We ran r2SCAN meta-GGA on hexagonal Zr3Co2Cu3 in P-62m, hexagonal (-1.5% [0001] uniaxial strain) and found that its unit-cell parameter a is 6.701 Å, its unit-cell edge length c is 3.199 Å, its D_calc is 7.771 g/cm^3, its average nearest-neighbor distance ⟨d_NN⟩ is 2.581 Å, its smallest first-neighbour distance of cobalt is 2.577 Å and its distance from cobalt to the furthest atom in its first coordination sphere is 2.681 Å.

Measurements on MoSe2 (1H monolayer, P63/mmc) find an electron mass of 0.8 m_e (monolayer, temperature dependence of Shubnikov-de Haas oscillation amplitude). When 3R-molybdenum(IV) selenide in R3m, rhombohedral (+1% [0001] uniaxial strain) is calculated with r2SCAN+D3(BJ), the electron band mass is 0.62 m_e.

We ran HSE06+D3 on monoclinic C6H10O6 in C2, monoclinic (at a pressure of 2 GPa) and found that its computed min. direct gap is 6.005 eV.

We ran rev-vdW-DF2 on monoclinic HfPt2Se6 in C2/m, monoclinic and found that its electron band mass is 0.50 m_e.

When scheelite-type rubidium perrhenate (+3% (100) biaxial strain) is calculated with r2SCAN meta-GGA (remark: without LO-TO splitting), the highest-frequency Γ mode without LO–TO splitting is 997 cm⁻¹.

We ran MACE-MPA-0 (machine-learned potential) on rhombohedral Mo2VCr2N5 in R3m, rhombohedral (remark: doubtful: it relaxed to a cell whose proportions differ from the given one's by over 8%; without LO-TO splitting) and found that its highest-frequency Γ mode without LO–TO splitting is 492 cm⁻¹.

When orthorhombic FePd3Ag in Cmcm, orthorhombic is calculated with HSE06 hybrid DFT, the mean density of states in a window of roughly ±0.2 eV centred on E_F is 0.275 states/eV per atom, the spin polarization near the Fermi level is -21.97 % and the largest local magnetic moment (spin contribution) is 3.667 Bohr magnetons.

We ran r2SCAN meta-GGA on cubic TaMo in Fd-3m, cubic and found that its D_calc is 13.80 g/cm^3, its average nearest-neighbor distance ⟨d_NN⟩ is 2.786 Å, its unit-cell parameter a is 6.435 Å and its mean bond length between the Ta site and its 8 nearest neighbours is 2.786 Å.

When tetragonal Sc2OS2 in P4/nmm, tetragonal (+1.2% (001) biaxial strain) is calculated with SevenNet-0 (machine-learned potential), the E_strain is 2.866 meV per atom and the mean biaxial stress (tension positive) is 2.150 GPa.

We ran DFT-LDA on RbAgSiBr6 in P312 (remark: without LO-TO splitting) and found that its highest-frequency Γ mode without LO–TO splitting is 348 cm⁻¹.

When Mg3BN3 in P4/mmm (+0.5% uniaxial strain along [001]) is calculated with MS1, the E_strain is 0.162 meV per atom and the uniaxial normal stress (compression negative) is 1.322 GPa.

We ran rev-vdW-DF2 on Sn2Te3 in R-3m (+1.2% biaxial strain in the (0001) plane) (remark: doubtful) and found that its E_strain is 0.972 meV per atom.

We ran DFT (PBEsol) on rhombohedral Rb2Sn2O3 in R-3m, rhombohedral and found that its computed electronic band gap is 0.95 eV.

When Ti5VAlC3 in R3m is calculated with PET-OMat-S (machine-learned potential), the lowest zone-center optical phonon frequency (negative if imaginary) is 65.81 cm⁻¹.

We ran PBE+U on orthorhombic KCo2F5 in Imma, orthorhombic and found that its computed band gap on the k-point mesh, which may exceed the true gap (0 if below 0.1 eV) is 1.91 eV.

When tetragonal Pb4SSe2Te in P4mm, tetragonal is calculated with mTASK, the hole conductivity effective mass (directional harmonic mean) is 0.181 m_e.

When C10H14MgN4O8 (P-1) is measured, the volume is 9.69 Å³/atom (293 K, diffraction). When C10H14MgN4O8 in P-1 is calculated with rVV10, the average volume per atom is 9.3 Å³ per atom.

When orthorhombic Ti5MoFe6 in Immm, orthorhombic (+3.6% [100] uniaxial strain) is calculated with r2SCAN meta-GGA (remark: doubtful), the mean density of states in a window of roughly ±0.4 eV centred on E_F is 0.635 states/eV per atom, the spin polarization near the Fermi level is 43.71 % and the largest local magnetic moment (spin contribution) is 1.275 Bohr magnetons.

When hexagonal CsTiI3 in P6_3/mmc, hexagonal is calculated with DFT (PBEsol), the enthalpy of formation is -1.24 eV atom⁻¹.

When monoclinic P2Te3 in C2/m, monoclinic is calculated with r2SCAN+D3(BJ), the mean bond length between the P site and its 6 nearest neighbours is 2.791 Å.

When monoclinic C10H6Tl2F4N4 in C2/m, monoclinic (at a pressure of 4 GPa) is calculated with DD-r2SCANH, the computed min. direct gap is 3.742 eV.

We ran DFT (PBEsol) on monoclinic Na5NpO6 in C2/m, monoclinic (+2.25% (100) biaxial strain) and found that its computed electronic band gap is 1.34 eV.

We ran r2SCAN meta-GGA on NbMnPd6 in P4/mmm and found that its lowest zone-center optical phonon frequency (negative if imaginary) is 85.14 cm⁻¹.

We ran MACE-MPA-0 (machine-learned potential) on A-site-ordered perovskite SrCu3Sn4O12 and found that its longitudinal wave speed c_L in a polycrystal is 6.480 km/s, its aggregate shear-wave velocity V_S is 3.472 km/s and its Debye temperature from elastic wave velocities is 506.6 K.